Simulation summary

r²SCAN gives TiWN2 in P3m1 a mean density of states in a window of roughly ±0.4 eV centred on E_F of 0.331 states/eV per atom and an energy measured from that of the P-6m2 ordering with an unlike-pair fraction of 8% of -103.2 meV per atom.

LDA gives TaWMo2S8 in P3m1 (remark: doubtful: it includes the strain energy of another functional's geometry) a formation energy from the elements of -1.09 eV atom⁻¹.

PBEsol predicts that LaNbO4 in P-4m2 (on the lattice of YNbO4) has an average nearest-neighbor distance ⟨d_NN⟩ of 2.129 Å and a mean bond length between the La site and its 4 nearest neighbours of 2.267 Å.

GFN1-xTB (tight binding) predicts that BP in P63/mmc has a computed band gap of 0.24 eV. In the lab, BP (F-43m) shows a band gap of 2.1 eV.

PBEsol gives Mn3RhN in Pm-3m (remark: doubtful) a density ρ of 9.174 g/cm³, an average nearest-neighbor distance ⟨d_NN⟩ of 2.008 Å, a unit-cell edge length a of 3.708 Å and a mean bond length between the Rh site and its 12 nearest neighbours of 2.622 Å.

PBE0@PBE gives Bi2OSCl2 in P-4m2 a computed band gap of 2.95 eV.

SevenNet-0 (machine-learned potential) gives Ti4CrN5 in Immm a modulus of rigidity (Hill average) of 108.9 GPa, a VRH-averaged elastic modulus E of 289.1 GPa, a Poisson's ratio (Hill) of 0.327, a polycrystalline longitudinal sound velocity of 8.812 km s⁻¹, a S-wave velocity of the polycrystalline material of 4.470 km s⁻¹ and a Debye temperature from elastic wave velocities of 703.1 K.

PET-OMat-S (machine-learned potential) gives Cd2HgZnSe4 in Cm (-1% biaxial strain in the (001) plane) an E_strained − E_unstrained of 1.066 meV per atom and a ⟨σ_∥⟩ (tension positive) of -0.611 GPa.

HSE06@PBE gives Ge2As2Te5 in P-3m1 (+3% biaxial strain in the (0001) plane) (remark: doubtful: the step to a band edge, which was taken from another method's bands, may not hold here) a computed minimum direct band gap of 0.534 eV.

PW91 gives InGaN2 in P3m1 a CBM effective mass of 0.06 m₀.

AM05 predicts that niobium mononitride in Fm-3m has a mean density of states in a window of roughly ±0.2 eV centred on E_F of 0.440 states/eV per atom and a mean magnitude of the group velocity on the Fermi surface of 8.753 10⁵ m/s.

HSEsol predicts that rutile titania in P42/mnm (under uniaxial strain of -1% in the [100] direction) has a computed band gap of 3.30 eV. Experiment gives unstrained TiO2 (rutile, P42/mnm) a band gap of 3.0 eV.

PET-OMat-S (machine-learned potential) predicts that ThRu2Ga2 in I4/mmm has a volume per atom of 18.6 Å³ per atom.

PBEsol predicts that niobium diantimonide in C2/m (+1.6% isotropic strain within the (010) plane) has an E_strained − E_unstrained of 7.501 meV per atom and a ⟨σ_∥⟩ (tension positive) of 3.365 GPa.

PBE predicts that Mg2Zn3O5 in R-3m (at 6 GPa) has a unit-cell edge length a of 3.008 Å, a lattice parameter c of 36.84 Å, a density ρ of 5.606 g/cm³, an average nearest-neighbor distance ⟨d_NN⟩ of 2.119 Å, a minimum first-shell distance around O of 2.096 Å and a first-shell O bond distance (max.) of 2.148 Å.

PBEsol gives GaAlPSb in R3m a unit-cell edge length a of 4.089 Å, a lattice parameter c of 20.15 Å, a density ρ of 4.259 g/cm³ and an average nearest-neighbor distance ⟨d_NN⟩ of 2.437 Å.